With HSE06, we obtain for chalcopyrite ZnGeAs₂ (I4̄2d, tetragonal) (+1.2% biaxial strain in the (001) plane) a mean atomic volume of 23.1 Å3/atom. Measurements on unstrained ZnGeAs2 (I-42d) find a volume of 22.40 Å³/atom (diffraction).